First-principles data

Crystal & Space group & Method & Remark & Result & measured \\
\hline
RuSe$_{2}$ (ruthenium diselenide) & Pnnm & r2SCAN & - & pressure coefficient of the band gap dE_g/dP 4.3 meV/GPa; computed slope of E$_{g}$ versus the natural logarithm of volume -0.60 eV; computed logarithmic volume derivative of the minimum direct bandgap -1.24 eV; bulk modulus B 141 GPa & - \\
Cu2(OH)3Cl & P21/m & r2SCAN+rVV10 & - & pressure coefficient of the band gap dE_g/dP 24.7 meV/GPa; computed slope of E$_{g}$ versus the natural logarithm of volume -1.16 eV; computed logarithmic volume derivative of the minimum direct bandgap -0.26 eV; d ln M/d ln V -0.04; bulk modulus B 47.2 GPa & - \\
MgCd4S5 & I-4 & r2SCAN+rVV10 & - & pressure coefficient of the band gap dE_g/dP 44.3 meV/GPa; computed slope of E$_{g}$ versus the natural logarithm of volume -2.77 eV; computed logarithmic volume derivative of the minimum direct bandgap -2.77 eV; bulk modulus B 62.6 GPa & - \\
HfMnSr$_{2}$O$_{6}$ & Fm$\bar{3}$m & r2SCAN+U & - & pressure coefficient of the band gap dE_g/dP 44.2 meV/GPa; computed slope of E$_{g}$ versus the natural logarithm of volume -8.10 eV; computed logarithmic volume derivative of the minimum direct bandgap -8.10 eV; d ln M/d ln V 0.47; bulk modulus B 183 GPa & - \\
Li2NiO2 & Immm & r2SCAN+U & - & pressure coefficient of the band gap dE_g/dP 11.4 meV/GPa; computed slope of E$_{g}$ versus the natural logarithm of volume -1.18 eV; computed logarithmic volume derivative of the minimum direct bandgap -1.01 eV; bulk modulus B 104 GPa & - \\
SrZnO$_{2}$ (strontium zinc oxide) & I$\bar{4}$2d & r2SCAN & - & pressure coefficient of the band gap dE_g/dP 33.4 meV/GPa; computed slope of E$_{g}$ versus the natural logarithm of volume -2.60 eV; computed logarithmic volume derivative of the minimum direct bandgap -2.60 eV; bulk modulus B 77.9 GPa & - \\
Rb$_{2}$Mo$_{3}$O$_{10}$ (rubidium trimolybdate) & C2/c & r2SCAN & - & pressure coefficient of the band gap dE_g/dP -16.5 meV/GPa; computed slope of E$_{g}$ versus the natural logarithm of volume 0.37 eV; computed logarithmic volume derivative of the minimum direct bandgap 0.44 eV; bulk modulus B 22.2 GPa & - \\
BaCuO$_{2}$ (barium cuprate) & Cmcm & r2SCAN & - & pressure coefficient of the band gap dE_g/dP -19.4 meV/GPa; computed slope of E$_{g}$ versus the natural logarithm of volume 1.54 eV; computed logarithmic volume derivative of the minimum direct bandgap 1.76 eV; d ln M/d ln V 0.06; bulk modulus B 79.6 GPa & BaCuO2 (Im-3m): bulk modulus 114 GPa \\
C$_{13}$H$_{13}$NO$_{2}$ & P2$_{1}$ & r2SCAN+rVV10 & - & pressure coefficient of the band gap dE_g/dP -80.2 meV/GPa; computed slope of E$_{g}$ versus the natural logarithm of volume 0.97 eV; computed logarithmic volume derivative of the minimum direct bandgap 0.90 eV; bulk modulus B 12.0 GPa & - \\
double perovskite strontium zinc tungstate & P2$_{1}$/c & r2SCAN & - & pressure coefficient of the band gap dE_g/dP -14.6 meV/GPa; computed slope of E$_{g}$ versus the natural logarithm of volume 2.20 eV; computed logarithmic volume derivative of the minimum direct bandgap 1.93 eV; bulk modulus B 151 GPa & - \\
Na$_{2}$C$_{6}$O$_{4}$Br$_{2}$·4H$_{2}$O & P$\bar{1}$ & r2SCAN+rVV10 & - & pressure coefficient of the band gap dE_g/dP -31.2 meV/GPa; computed slope of E$_{g}$ versus the natural logarithm of volume 0.75 eV; computed logarithmic volume derivative of the minimum direct bandgap 0.73 eV; bulk modulus B 24.0 GPa & - \\
Ag$_{2}$GeF$_{7}$ & C2/c & r2SCAN & - & pressure coefficient of the band gap dE_g/dP -162 meV/GPa; computed slope of E$_{g}$ versus the natural logarithm of volume 1.10 eV; computed logarithmic volume derivative of the minimum direct bandgap 0.78 eV; d ln M/d ln V -0.04; bulk modulus B 6.8 GPa & - \\
pyrochlore praseodymium stannate & - & r2SCAN & 4f levels left out & pressure coefficient of the band gap dE_g/dP 47.7 meV/GPa; computed slope of E$_{g}$ versus the natural logarithm of volume -8.51 eV; computed logarithmic volume derivative of the minimum direct bandgap -8.51 eV; bulk modulus B 178 GPa & - \\
BaSb$_{2}$B$_{4}$O$_{12}$ & C2/c & r2SCAN & - & pressure coefficient of the band gap dE_g/dP 86.2 meV/GPa; computed slope of E$_{g}$ versus the natural logarithm of volume -6.85 eV; computed logarithmic volume derivative of the minimum direct bandgap -7.06 eV; bulk modulus B 79.5 GPa & - \\
stibnite Sb2S3 & Pnma & r2SCAN+rVV10 & - & pressure coefficient of the band gap dE_g/dP -48.7 meV/GPa; computed slope of E$_{g}$ versus the natural logarithm of volume 1.23 eV; bulk modulus B 25.1 GPa & pressure slope of the gap -70 meV/GPa, bulk modulus 27.2 GPa (300 K, synchrotron powder XRD) \\
CuBa$_{3}$Sb$_{2}$O$_{9}$ & C2/m & r2SCAN & - & pressure coefficient of the band gap dE_g/dP 3.4 meV/GPa; computed slope of E$_{g}$ versus the natural logarithm of volume -0.45 eV; computed logarithmic volume derivative of the minimum direct bandgap -0.45 eV; d ln M/d ln V -0.13; bulk modulus B 134 GPa & - \\